DFT results

r2SCAN+D3(BJ) predicts that C6H12CuN2O8 (P-1, triclinic) has a bulk modulus of 18 GPa. RS-DDH gives zirconium molybdenum oxide (ZrMo2O8) (C2/m, monoclinic) (+0.8% uniaxial deformation along [001]) a computed minimum direct band gap of 4.978 eV. WC gives α-Bi (-2% biaxial strain parallel to (10-10)) (remark: doubtful: this method may have relaxed the cell to another structure than the given one) a ΔE vs. the undeformed cell of 2.455 meV atom⁻¹ and an average of the two in-plane principal stresses (tension taken as positive) of -0.296 GPa. DFT-LDA predicts that cobalt nitride (CoN) (F-43m, cubic) has an electronic density of states near the Fermi level (within about 0.2 eV) of 0.694 states/eV per atom and an average Fermi velocity of 5.118 10⁵ m/s. BLYP gives vanadium chromium boride (VCrB2) (Amm2, orthorhombic) (+1.5% biaxial strain parallel to (001)) a computed band gap of 0.00 eV. r²SCAN predicts that Pb2Si5C5Sn2 (R3m) has an electronic density of states near the Fermi level (within about 0.4 eV) of 0.212 states/eV per atom. HSE06+D3 predicts that β-GaSe (P6_3/mmc, hexagonal) (-1% uniaxial deformation along [11-20]) has a V/N of 25.0 A^3/atom. As measured, unstrained GaSe (P63/mmc) has a volume of 24.24 Å³/atom (diffraction). revTPSS gives anti-CdI2-type Ti2O (+1% uniaxial deformation along [0001]) an electronic density of states near the Fermi level (within about 0.2 eV) of 0.364 states/eV per atom and an average Fermi velocity of 3.906 10⁵ m/s.